Simulation summary

According to CAM-B3LYP, KBaAs (F-43m) has an atomic volume of 40 Å³ per atom. According to PET-OMat-S (machine-learned potential), W6Os7 (R-3m) (remark: without LO-TO splitting) has a top zone-centre optical mode of 270 cm^-1. At the HSE level, cotunnite HfO2 (Pnma) (uniaxial strain ∥ [010]: +2%) shows a threshold energy for strong absorption (10 per micrometer) of 6.586 eV, a 589 nm reflectivity of 14.34 %, a refractive index at a wavelength of 589 nm of 2.219, a k (589 nm) of 0.000, a refractive index at a wavelength of 193 nm of 2.876 and a k (193 nm) of 0.090. As measured, unstrained HfO2 (phase not stated) has a refractive index of 2.08 (at 600 nm, 298 K). According to TASK, C18H16S2 (P21/c) (P = 1.5 GPa) has a calculated direct band gap of 3.082 eV. At the LDA level, Al3B3N5Sb (Cm) shows an atomic volume of 14 Å³ per atom. At the SevenNet-l3i5 (machine-learned potential) level, Mn3Fe3PtCo (P4mm) (-0.75% biaxial strain in the (001) plane) shows an atomic volume of 12 Å³ per atom. At the r²SCAN level, Ni2Rh2Al5Si3 (Fmm2) shows a mass density of 5.052 g/cm³, an avg. NN distance rNN of 2.384 Å, a cell length a of 7.809 Å, a cell parameter along the b axis of 7.933 Å, a c-axis length of 11.51 Å and an average distance from the Rh site to its 8 nearest neighbors of 2.502 Å. According to HSE06+D3, C18H12 (C2/c) has an atomic volume of 9 Å³ per atom. In the lab, C18H12 (C2/c) shows a volume of 9.49 Å³/atom (125 K, diffraction). According to HSE06+D3, C26H8F4N4S2 (P21/c) (remark: doubtful) has an electron effective mass of 2.11 m_0. At the r²SCAN level, Al4ZrTi2O12 (R-3) (uniaxial strain ∥ [11-20]: -3%) shows a calculated Eg of 3.6 eV. According to rSCAN, MnN2Se2 (P-3m1) has a near-Fermi-level density of states (DOS, window half-width ≈ 0.2 eV) of 0.127 states/eV per atom, a DOS spin polarization near EF of 94.53 % and a largest on-site spin moment of 3.322 μ_B. According to vdW-DF2, TiSiC2 (P-4m2) has a lowest optical phonon frequency at Γ (imaginary shown as negative) of 273.2 cm^-1.